Simulation summary

| Crystal | Space group | Case | Method | B0 [GPa] | lab value |
|---|---|---|---|---|---|
| CdO | F-43m | - | SevenNet-0+D3(BJ) (machine-learned potential) | 96 | CdO (Fm-3m): bulk modulus = 150 GPa (powder, high-pressure X-ray diffraction) |
| TaNb3N4 | Pmm2 | - | MACE-MPA-0+D3(BJ) (machine-learned potential) | 390 | - |
| cubic perovskite BaSnO3 | - | - | DFT-LDA | 168 | bulk modulus = 145.87 GPa (cubic, ceramic, 298 K, about 95% dense, derived from measured E and G) |
| SnAl2HfO6 | P4/mmm | - | r2SCAN+rVV10 | 219 | - |
| Pt2SSeTe2 | Pm | - | optB88-vdW | 55 | - |
| HfZr3N4 | Pm-3m | on the lattice of HfTi3N4 | DFT (r2SCAN) | 515 | - |
| Mn2CoPdSb2 | R3m | - | PET-OMat-S (machine-learned potential) | 106 | - |
| BiSb | R3m | - | PBE+D3(BJ) | 41 | - |
| KSr2AsCl2 | P-6m2 | - | DFT (PBEsol) | 27 | - |
| Zr3N4 | I-43d | - | DFT (PBEsol) | 113 | Zr3N4 (cubic (c-Zr3N4), I-43d): bulk modulus = 219 GPa |
| Li2ZrWO6 | R3 | - | PET-OMat-S (machine-learned potential) | 123 | - |
| TaTi2N3 | P-6m2 | - | MACE-MPA-0 (machine-learned potential) | 315 | - |
| Al3PAs2 | Imm2 | - | GFN1-xTB (tight binding) | 68 | - |
| NaLi5As2 | P3m1 | - | DFT (PBEsol) | 33 | - |
| rock-salt HfC | - | - | DFT (PBE) | 241 | bulk modulus = 241 GPa (298 K) |
| MnNbGe2 | P21 | - | PET-OMat-S (machine-learned potential) | 126 | - |